Calculations on chalcopyrite CdSiAs2 with revPBE+D3 yield a unit-cell parameter a of 5.883 Å and a lattice parameter c of 10.772 Å. As measured, it has a = 5.884, c = 10.882 Å (chalcopyrite, 298 K).

With r2SCANh, we obtain for RuO2 [Pa-3] a mean atomic volume of 9.5 Å^3/atom. Experimentally, RuO2 (P42/mnm) has a volume of 10.45 Å³/atom (diffraction).

With HSE06+D3, we obtain for cubic GaMnNi2 [Fm-3m] a unit-cell parameter a of 5.781 Å. Measurements on it find a = 5.82 Å (L2_1 Heusler, austenite, above martensitic transformation, approximate, neutron diffraction).

With vdW-DF3-opt2, we obtain for Ti3AlC2 [P63/mmc] a unit-cell parameter a of 3.064 Å and a lattice parameter c of 18.545 Å. As measured, Ti3AlC2 (P63/mmc) has a = 3.07, c = 18.58 Å (polycrystal).

With rVV10, we obtain for antiperovskite Fe4N a unit-cell parameter a of 3.808 Å. In experiments on it, a = 3.8 Å (γ' (cubic)).

Calculations on orthorhombic SnMgSrSe4 [Fdd2] with rVV10 yield a mean atomic volume of 29.7 Å^3/atom. When SnMgSrSe4 (Fdd2) is measured, the volume is 28.47 Å³/atom (293 K, diffraction).

Calculations on D022 Al3Nb with PET-OMATPES (a learned potential that was trained on r2SCAN), at its own relaxed structure and not DFT's yield a formation enthalpy of -0.48 eV atom⁻¹.

Calculations on BaSO4 [Pnma] with vdW-DF3-opt2 yield a unit-cell parameter a of 8.864 Å, a unit-cell edge length b of 5.428 Å and a lattice parameter c of 7.144 Å. Experiment gives it a = 8.88 Å (oP24, on the paper's own axes).

Calculations on β-MnS [F-43m] with B3LYP yield a site-resolved spin magnetic moment of Mn of 4.27 μB. Experiment gives MnS (F-43m) an ordered moment of 5 μB (β, for Mn, 4.7 K).

With LC-ωPBE, we obtain for BaCrO4 [Pnma] (on the r2SCAN structure) a theoretical E_g (direct) of 9.92 eV. Experiment gives BaCrO4 (Pnma) a band gap of 2.63 eV (powder, UV-visible diffuse reflectance).

Calculations on BeAl2O4 [Pnma] with HSE06 hybrid DFT yield a mean atomic volume of 8.1 Å^3/atom. Measurements on BeAl2O4 (Pnma) find a volume of 8.14 Å³/atom (diffraction).

With r2SCAN meta-GGA, we obtain for anatase TiO2 a formation enthalpy of -3.33 eV atom⁻¹. In the lab, it shows a formation enthalpy of -912.5 kJ/mol (anatase, 298 K).

Calculations on rhombohedral CrBr3 with DFT-LDA yield a magnetic moment per atom of 0.75 Bohr magnetons per atom. In the lab, it shows a saturation moment per atom of 0.75 μB (extrapolated to 0 K).

Calculations on monoclinic MnCuO2 [C2/m] with PBEsol, Reuss's bound, as under hydrostatic pressure yield a bulk modulus B_0 of 102 GPa. Measurements on it find a bulk modulus of 116 GPa (monoclinic distorted delafossite, powder, synchrotron XRD in diamond anvil cell).

With AM05, we obtain for monoclinic P2Se5 [P2_1/c] a unit-cell parameter a of 7.074 Å, a unit-cell edge length b of 22.320 Å, a lattice parameter c of 6.012 Å and a β of 114.15 deg.

With PBE0, we obtain for B1 MnO a site-resolved spin magnetic moment of Mn of 4.25 μB. Experiment gives it an ordered moment of 5 μB (for Mn, neutron diffraction).

Calculations on zircon-type VDyO4 with r2SCAN meta-GGA yield an elastic constant C44 of 49.2 GPa and an elastic constant C66 of 18.6 GPa. In the lab, it shows a C66 of 15 GPa.

Calculations on tetragonal Au2Hf [I4/mmm] with HSEsol yield a magnetic moment per atom of 0.08 Bohr magnetons per atom.

With rev-vdW-DF2, we obtain for rock salt NbC [Fm-3m] an orientation-averaged shear modulus G of 210 GPa, a tensile modulus (isotropic) of 513 GPa, an isotropic transverse contraction ratio of 0.223, an elastic constant C11 of 688 GPa, an elastic constant C12 of 119 GPa and an elastic constant C13 of 119 GPa. Experiment gives it a shear modulus of 167 GPa (average shear modulus), a Young's modulus of 580 GPa, a Poisson's ratio of 0.22 (298 K), a C11 of 620 GPa (rock salt, single crystal) and a C12 of 200 GPa (rock salt, single crystal).

With vdW-DF3-opt2, we obtain for orthorhombic CdGdCsSe3 [Cmcm] a site-resolved spin magnetic moment of Gd of 6.88 μB.

With DD-r2SCANH with spin-orbit coupling, we obtain for zinc blende BeTe (r²SCAN-relaxed geometry) a theoretical energy gap of 2.75 eV. Experimentally, it has a band gap of 2.8 eV (indirect).

With BLYP, we obtain for antifluorite K2Te a mean atomic volume of 48.6 Å^3/atom. As measured, K2Te (Fm-3m) has a volume of 45.15 Å³/atom (diffraction).

With BLYP, we obtain for cubic GaPd [P2_13] a unit-cell parameter a of 5.097 Å. In experiments on GaPd (P213), a = 4.89 Å (powder X-ray diffraction).

With SCAN, we obtain for β-MnB a unit-cell parameter a of 5.467 Å, a unit-cell edge length b of 2.955 Å and a lattice parameter c of 4.094 Å. As measured, MnB (Pnma) has a = 5.58, b = 2.98, c = 4.15 Å (room-temperature XRD, on the paper's own axes).